Computed values

| Crystal | Space group | Case | Functional | Remark | Formation energy [eV atom⁻¹] | observed |
|---|---|---|---|---|---|---|
| cubic carbon dioxide (CO₂) | No. 225 | - | PBEsol | - | 2.11 | - |
| tetragonal LiMgPdSn | No. 111 | - | PET-OMat-S (machine-learned potential) | - | -0.54 | - |
| tetragonal Mn₄FePtNi₄ | No. 99 | - | r2SCAN | - | -0.26 | - |
| rhombohedral europium oxybromide (EuOBr) | No. 166 | - | SevenNet-l3i5 (machine-learned potential) | - | -2.37 | - |
| trigonal Sn₂NiF₆ | No. 147 | in the ferromagnetic phase | r2SCAN | doubtful: it includes the strain energy of another functional's geometry | -2.25 | - |
| rhombohedral calcium nitride (Ca₃N₂) | No. 167 | - | PET-MAD-S 1.6 (machine-learned potential) | - | -0.95 | Ca3N2 (Ia-3): formation enthalpy -108.2 kcal/mol, or -0.9384 eV/atom (298 K) |
| rhombohedral Pb₃Cd₂Te₅ | No. 166 | - | r2SCAN | - | -0.46 | - |
| tetragonal Rb₃NbO₈ | No. 121 | - | HSE06 | - | -1.39 | - |
| monoclinic Pb₃Zn₄Te₇ | No. 8 | - | HSE06 | - | -0.43 | - |
| monoclinic Al₅Sb₃As₂ | No. 5 | - | HSE06 | - | -0.41 | - |
| tetragonal MnFeGe₂ | No. 123 | - | RPA@PBEsol | doubtful: it includes the strain energy of another functional's geometry | 0.09 | - |
| tetragonal CaLa₂Nb₂O₉ | No. 139 | - | r2SCAN | - | -3.38 | - |
| Cd4S2SeTe | R3m | - | r2SCAN | - | -0.58 | - |
| Ba2Ca2ZnCd | Amm2 | - | r2SCAN-L | doubtful: it includes the strain energy of another functional's geometry | -0.16 | - |
| hexagonal Sc₃RuCo₂Ga₃ | No. 189 | - | PBEsol | - | -0.54 | - |
| monoclinic MnRh₂SO₈ | No. 10 | - | r2SCAN | - | -1.06 | - |
| fluorite-type silica | No. 225 | - | r2SCAN | - | -1.67 | SiO2 (α quartz, P3121): formation enthalpy -911 kJ/mol (298.15 K) |
| rhombohedral PdAu₂Al₄ | No. 166 | - | optB88-vdW | doubtful: it includes the strain energy of another functional's geometry | -0.49 | - |
| tetragonal SrRhNiBiSb | No. 129 | - | PBEsol | - | -0.54 | - |
| NbCo7 | Fm-3m | - | r2SCAN | - | 0.06 | - |
| orthorhombic TaCoCu₂ | No. 59 | - | PBEsol | - | -0.07 | - |
| Ca2RuPdZn | Imm2 | - | vdW-DF2 | doubtful: it includes the strain energy of another functional's geometry | -0.50 | - |
| ZnMnO2F2 | Cmmm | - | HSE06 | doubtful: it includes the strain energy of another functional's geometry | -1.73 | - |
| La2NiTiO6 | R-3 | - | r2SCAN+rVV10 | not the ground state; doubtful: it includes the strain energy of another functional's geometry | -3.27 | - |
| hexagonal Mg₂RuGa | No. 194 | - | PBEsol | - | -0.17 | - |
| PoSe2 | C2/m | - | HSE06+D3(BJ) | - | -0.06 | - |
| tetragonal AgGaGeSe₄ | No. 82 | - | GAM | - | -0.35 | - |
| cubic bismuth monotelluride (BiTe) | No. 225 | - | RPA@r2SCAN | - | -0.02 | BiTe (P-3m1): formation enthalpy -34 kJ/mol (298 K, EMF of concentration cells) |
| hexagonal ZrPd₂Sb | No. 194 | - | MS-B86bl | - | -0.80 | - |
| trigonal ZrP₂O₆H₂ | No. 164 | - | MS0 | doubtful: it includes the strain energy of another functional's geometry | -2.34 | - |
| SnClI | Pnma | - | r2SCAN+rVV10 | - | -1.01 | - |
| tetragonal Ag₂MgSiTe₄ | No. 82 | - | r2SCAN | - | -0.34 | - |